First-principles data

BaHSI (space group P63mc); WC; polycrystalline shear modulus in the Voigt-Reuss-Hill approximation 5.63 GPa; Young's modulus (Voigt–Reuss–Hill average) 15.40 GPa; C11 28.04 GPa; C12 21.29 GPa; C13 12.24 GPa
ZnRb3F6 (space group P-1), constrained to the K3ZnF6 lattice; HSE06; calculated VBM–CBM gap 0.0 eV
ZrO2 (space group Pca21), +2.4% shear strain between [001] and [010]; PET-OMAD-S (machine-learned potential); energy relative to the unstrained structure 1.633 meV per atom; shear component of the stress tensor 1.910 GPa
α-CO (space group P213); PET-OMat-S+D3(BJ) (machine-learned potential); wavenumber of the lowest-lying optical phonon at the Brillouin zone centre (negative if imaginary) 73.85 cm^-1
GaInB2N4 (space group I-42m), +0.8% equibiaxial strain in (110); vdW-DF2; energy relative to the unstrained structure 1.654 meV per atom; average in-plane stress (tensile positive) 3.542 GPa
BaThRbCsS4 (space group P2/m); PBEsol; bulk modulus 37 GPa
B4N2PAs (space group P3m1), at p = 6 GPa; r2SCAN; unit-cell parameter a 2.915 Å; lattice parameter c 9.795 Å; theoretical density 4.082 g/cm^3; mean nearest-neighbour (NN) spacing 1.698 Å; minimum first-shell coordination distance d_min of As 1.902 Å; d_max from As to its first coordination shell 2.044 Å
In4Mo (space group Im-3m); MACE-MPA-0 (machine-learned potential); mean atomic volume 26 A^3/atom
SiP (space group C2/m), -1.5% [010] uniaxial strain; PET-MAD-S 1.6+D3(BJ) (machine-learned potential); mean atomic volume 20 A^3/atom [measured: unstrained SiP (Cmc21): volume 20.64 Å³/atom (293 K, diffraction)]
ZnCuAgSiTe4 (space group I-4); PET-OMAD-S (machine-learned potential); wavenumber of the lowest-lying optical phonon at the Brillouin zone centre (negative if imaginary) 44.29 cm^-1
SrBaB2O5 (space group P1); RS-DDH; calculated VBM–CBM gap 7.5 eV
BaAg2Ga3 (space group P6/mmm), on the lattice of BaAg2Sn3; r2SCAN+D3(BJ)-ATM; D(E) averaged from about 0.2 eV below to about 0.2 eV above E_F 0.487 states/eV per atom
GaPtLi (space group P63/mmc), constrained to the ZrPtGa lattice; optB88-vdW; calculated VBM–CBM gap 0.0 eV
Sc2TeSe (space group P-6m2); PBEsol; bulk modulus 79 GPa
Zn2Ta3Zr (space group Fmm2); PBEsol; v_L (polycrystal) 4.616 km s⁻¹; speed of sound (shear waves, polycrystal) 2.394 km s⁻¹; elastic Debye temperature θ_D 311.0 K
PtY2P (space group Amm2); PET-OMat-S (machine-learned potential); wavenumber of the lowest-lying optical phonon at the Brillouin zone centre (negative if imaginary) 96.04 cm^-1
rock-salt ZnO, -0.75% [001] uniaxial strain; r2SCAN; mean atomic volume 10 A^3/atom [measured: unstrained ZnO (P63mc): volume 11.90 Å³/atom (298 K, diffraction)]
Ga3InP2As2 (space group P3m1), at p = 4 GPa; LDA (remark: without LO-TO splitting); maximum zone-center phonon frequency (no LO-TO splitting) 393 cm^-1
In2Ba3As3P (space group C2), at p = 4 GPa; r2SCAN; wavenumber of the lowest-lying optical phonon at the Brillouin zone centre (negative if imaginary) 45.93 cm^-1
Al2GaNP2 (space group P3m1); r2SCANh; calculated smallest direct gap 1.023 eV
InPt2Fe (space group P4/mmm); PBEsol+SOC (remark: not the ground state); net magnetization 0.8 Bohr magnetons per atom
Hf2PtSe3STe2 (space group Cm), +3% biaxial strain in the (001) plane, other dimensions held; HSE06+D3(BJ); calculated smallest direct gap 1.276 eV
clausthalite (PbSe); HSEsol; calculated VBM–CBM gap 0.6 eV [measured: band gap 0.28 eV (cubic)]
KTlPb2Cl6 (space group R3); PET-MAD-S 1.6 (machine-learned potential); bulk modulus 21 GPa